HSEsol run on Pt₅GeP (P4/mmm, tetragonal) finished: mean atomic volume = 14.8 Å³/atom
PBEsol run on La2Rh (R-3m), (11-20) surface, 6.4 Å film finished: DOS within ~0.2 eV of E_F = 1.103 states/eV per atom
r2SCAN+D3(BJ) run on In₃MgSr (F222, orthorhombic) finished: DOS within ~0.4 eV of E_F = 0.247 states/eV per atom
PBEsol run on Zr₂CSi(100) slab (Pmn2₁, orthorhombic), 4.8 Å film finished: average distance from each atom to its closest neighbor = 2.212 Å, geometric slab thickness excluding atomic radii = 3.245 Å, smallest interatomic separation = 1.895 Å
PBEsol run on Mg2Cd2S3Se (Cm), (010) surface, 6.2 Å film finished: theoretical band-gap energy = 2.38 eV
r2SCAN run on W₆MoNb (Pmmm, orthorhombic) finished: mean atomic volume = 16.1 Å³/atom
r2SCAN run on Sn₃Mg₄ (Immm, orthorhombic) finished: a-axis length = 3.296 Å, b = 4.331 Å, cell parameter along the c axis = 22.80 Å
PET-OMat-S (machine-learned potential) run on CsRbNa2S2 (P4mm), Pb substituting for Na, 1 in 8 (remark: doubtful: it relaxed to a cell whose proportions differ from the given one's by over 8%) finished: energy of substitution = 2.27 eV
PET-OMat-S+D3(BJ) (machine-learned potential) run on H₄MnO₂Cl₂ (C2/m, monoclinic) (remark: not the ground state) finished: mean atomic volume = 12.6 Å³/atom [measured: volume = 13.22 Å³/atom (diffraction)]
rMS-RPBEl run on La₂MgN₂ (I4/mmm, tetragonal), substitutional iron impurity at the magnesium site (Fe_Mg), 1 in 5 (remark: doubtful: it includes the strain energy of another functional's geometry) finished: energy of substitution = 0.21 eV
r2SCAN run on Hf3Co2Cu (P4/mmm), Fe substituting for Cu, 1 in 4 finished: DOS within ~0.4 eV of E_F = 0.555 states/eV per atom, spin polarisation near the Fermi level = 24.92 %, net μ_spin per cell = 6.805 Bohr magnetons, maximum spin magnetic moment on a single atom = 1.529 Bohr magnetons
OFR2 run on InAgPd₂Sc₄ (R3̄m, rhombohedral), neutral scandium-on-indium antisite (Sc_In), 32-atom cell, from the pure elements (remark: doubtful: it includes the strain energy of another functional's geometry) finished: energy of formation = 1.68 eV
HSE06 run on Au₂NiSc₃ (P4/mmm, tetragonal), substitutional cadmium impurity at the gold site (Cd_Au), 1 in 8 finished: DOS within ~0.4 eV of E_F = 0.532 states/eV per atom
HSE06 run on Sc₃LaO₆ (R3, rhombohedral) finished: mean atomic volume = 12.7 Å³/atom
r2SCAN+rVV10 run on BiGa₂Sr₅ (I4/mcm, tetragonal), substitutional tin impurity at the gallium site (Sn_Ga) (site 2 of 2), 25% Sn finished: DOS within ~0.4 eV of E_F = 0.694 states/eV per atom
HSE06 run on SnZn2Sb2 (I4cm), (100) surface, 8.3 Å film finished: E_vac − E_F = 4.98 eV